r2SCAN+rVV10 run on Sr2ThO4 (I4/mmm) finished: E_f = -3.3 eV atom⁻¹
r²SCAN run on orthorhombic BaCuTiS3 (Cmcm) (remark: the magnetic order is undecided) finished: largest atomic magnetic moment = 0.83 Bohr magnetons, magnetization = 0.09 T, energy of the lowest non-ferromagnetic order relative to the ferromagnetic state = 0.0 meV per magnetic atom
r²SCAN run on orthorhombic ScMgNi2H6 (Amm2) finished: volumetric mass density = 4.11 g/cm³, formation energy with respect to competing phases = 40 meV/atom, E_coh = 3.24 eV atom⁻¹, DOS at the Fermi level = 0.15 per eV per atom
r²SCAN run on CuMnGaSe3 (Cm) finished: net spin moment = 0.0 Bohr magnetons per atom
r²SCAN run on Zr6CoTl2 (P-62m), (10-10) surface finished: work function φ = 4.0 eV
r2SCAN+rVV10 run on orthorhombic CsRbO (Pnma) finished: volumetric mass density = 5.15 g/cm³, formation energy with respect to competing phases = 16 meV/atom, E_coh = 2.63 eV atom⁻¹
G0W0@r2SCAN (with r2SCAN's spin-orbit coupling added) run on orthorhombic KH4IF4 (Amm2) finished: calculated min. direct gap (G0W0, incl. SOC) = 7.43 eV, calculated G₀W₀+SOC gap difference Eg(direct) − Eg(fundamental) = 0.01 eV
r²SCAN run on half-Heusler lithium zinc nitride finished: average volume per atom = 10 A^3/atom [observed: volume = 9.67 Å³/atom (diffraction)]